Calculated properties

crystal, space group, theory, atomic volume [Å³ per atom], lab value
Mg7Au2Sn, I4/mmm, DFT-r2SCAN, 21.7, -
monoclinic barium silver uranium sulfide (Ba₂Ag₃US₆), "C2/m, No. 12", r²SCAN+rVV10, 24.1, -
La2Rh5B4, Fmmm, DFT-r2SCAN, 14.3, volume = 14.17 Å³/atom (diffraction)
tetragonal intermetallic CaLa₁₅Y₄, "P4/mmm, No. 123", DFT-r2SCAN, 38.2, -
trigonal manganese tantalum oxide (Mn₁₁Ta₄O₂₁), "P3̄c1, No. 165", r²SCAN+U, 11.8, -
trigonal Cl6 Cs1 Ge1 In1, "P312, No. 149", r²SCAN+rVV10, 33.5, -
arsenopyrite-type RhP2, P21/c, DFT-r2SCAN, 15.1, -
orthorhombic ordered Hf₀.₅Zr₀.₃₇₅Ti₀.₁₂₅, "Pmm2, No. 25", DFT-r2SCAN, 21.9, -
orthorhombic strontium palladium antimonide (SrPd₂Sb), "Pnma, No. 62", DFT-r2SCAN, 22.6, -
monoclinic intermetallic Mg₂In₅, "C2/c, No. 15", DFT-r2SCAN, 24.5, -
orthorhombic copper rhodium fluoride (Cu₂RhF₆), "Pnnm, No. 58", r²SCAN+U, 12.8, -
orthorhombic cobalt gallium germanide (Co₃Ga₂Ge₂), "Immm, No. 71", DFT-r2SCAN, 13.0, -
hexagonal intermetallic CrAu₃, "P6₃/mmc, No. 194", DFT-r2SCAN, 17.1, -
monoclinic strontium gallium uranium oxide (SrGaUO₅), "C2/c, No. 15", r²SCAN+U, 15.4, -
Hf4N3, R3m, DFT-r2SCAN, 13.2, -
Tb2Ni2In, Cmmm, DFT-r2SCAN, 20.3, -
WGeAs, C2/m, DFT-r2SCAN, 16.9, -
orthorhombic intermetallic Nb₁₂AuSn₃, "Pmmm, No. 47", DFT-r2SCAN, 18.4, -
triclinic rubidium silver manganese chloride (RbAg₂MnCl₈), "P1̄, No. 2", r²SCAN+U+rVV10, 26.5, -
orthorhombic ordered Sr₁.₅Ca₀.₅Ge, "Ibam, No. 72", DFT-r2SCAN, 34.2, -
CaPdAuGe2, I-4m2, DFT-r2SCAN, 19.5, -
monoclinic cerium plutonium bromide (CePu₂Br₈), "Cm, No. 8", r²SCAN+U, 33.2, -
rhombohedral Cl1 P1 Ra2, "R3̄m, No. 166", r²SCAN+rVV10, 38.1, -
cubic barium indium oxide (BaIn₂O₄), "Fd3̄m, No. 227", DFT-r2SCAN, 16.1, BaIn2O4 (P21/c): volume = 14.68 Å³/atom (diffraction)
monoclinic potassium silver plutonium bromide (KAgPuBr₅), "C2/c, No. 15", r²SCAN+rVV10, 34.2, -
hexagonal vanadium molybdenum sulfide (V₄MoS₈), "P6₃/mmc, No. 194", DFT-r2SCAN, 16.6, -
cubic intermetallic HfNi₄Zn, "F4̄3m, No. 216", DFT-r2SCAN, 12.4, -
orthorhombic yttrium gold sulfide (YAuS₂), "Pnma, No. 62", DFT-r2SCAN, 24.0, -
YSc2Ni, Immm, DFT-r2SCAN, 22.1, -
Fe2Zn11, I-43m, DFT-r2SCAN, 13.6, -
orthorhombic intermetallic ZrRu₆Ga₅, "Cmmm, No. 65", DFT-r2SCAN, 14.1, -
Sr3Mg3Ag2, Pnma, DFT-r2SCAN, 30.8, -